Simulation summary

r²SCAN+D4 gives L21 Pd2TiIn an a of 6.385 Å. Experiment gives it a = 6.365 Å.
DFT-PBE gives Heusler Pd2ZrIn an a of 6.628 Å. In experiments on it, a = 6.553 Å (polycrystal, powder X-ray diffraction).